With r2SCAN meta-GGA, we obtain for Pb2CdSnSe4 [P2/m] a volume of 27.2 Å³/atom.
Calculations on Cu2In [Cmcm] (at 2 GPa) with HSE06 hybrid DFT yield a volume of 15.1 Å³/atom.
With GGA-PBEsol, we obtain for CaCu$_2$Se$_2$SiTe$_2$ [C2] (remark: doubtful: it relaxed to a cell whose proportions differ from the given one's by over 8%) a lowest optical phonon at the zone centre (negative if imaginary) of 44.95 cm⁻¹, a mean electronic relative permittivity of 11.08 and a long-wavelength refractive index (mean over directions) of 3.329.
Calculations on Y4Au3Li [P4/mmm] (+2.4% biaxial strain in the (001) plane) with GGA-PBEsol yield a density of states within about 0.2 eV of the Fermi level of 0.732 states/eV per atom, an energy relative to the unstrained cell of 10.16 meV/atom and a mean in-plane stress, positive in tension of 2.879 GPa.
Calculations on K2YBiSe3S [Pm] with GGA-PBEsol yield a longitudinal speed of sound in a polycrystal of 3.843 km/s, a transverse speed of sound in a polycrystal of 2.225 km/s and an elastic Debye temperature of 241.6 K.
With MACE-MPA-0 (machine-learned potential), we obtain for InPt$_3$Sb [P-6m2] a lowest optical phonon at the zone centre (negative if imaginary) of 42.69 cm⁻¹.
Calculations on AlGaO$_4$Pb [P4/nbm] with GGA-PBEsol yield a hole mass (harmonic mean over directions) of 0.858 m_e, a shear modulus (Hill average) of 28.69 GPa, a Young's modulus (Hill average) of 76.29 GPa, an elastic constant C11 of 123.1 GPa and an elastic constant C12 of 36.42 GPa.
With r2SCAN meta-GGA, we obtain for ordered Si$_{0.25}$Ge$_{0.75}$ [R3m] a theoretical smallest direct gap of 0.770 eV.
With DFT-LDA, we obtain for kesterite Ag$_2$S$_4$SnZn a volume of 21.6 Å³/atom.
Calculations on FeTi$_4$ [I4/m] with EAM (force field) yield a volume of 16.2 Å³/atom.
Calculations on AlW [P-1] (lattice parameters set to WPt values) with r2SCAN meta-GGA yield a mean distance to the nearest neighbour of 2.674 Å and a mean distance from the Al site to its 12 nearest neighbours of 2.812 Å.
Calculations on BaISe [Immm] with TPSS (remark: doubtful) yield a hole mass (harmonic mean over directions) of 2.444 m_e.
Experiment gives LaNbO4 (C2/c) an optical gap of 4.35 eV (from a fit that allows for excitons, at an unstated temperature, by diffuse reflectance, on a powder). With DD-PBE0, we obtain for fergusonite LaNbO$_4$ (ε$_{biax}$ = +2.4% in the (001) plane) a theoretical band gap of 6.36 eV.
Calculations on Nb4Mn [I4/m] (+3% biaxial strain in the (001) plane) with r2SCAN+rVV10 yield a density of states within about 0.2 eV of the Fermi level of 0.836 states/eV per atom, an energy relative to the unstrained cell of 23.60 meV/atom and a mean in-plane stress, positive in tension of 7.368 GPa.
With HSE06 hybrid DFT, we obtain for Pb$_2$SnTe$_4$Zn [R-3m] (lattice parameters set to Pb$_2$CdSnTe$_4$ values) (remark: doubtful) a theoretical smallest direct gap of 0.761 eV.
With PET-OMAD-S (machine-learned potential), we obtain for Al$_3$CuY$_3$Zn$_2$ [P-62m] (remark: without LO-TO splitting) a top optical phonon of 282 cm-1.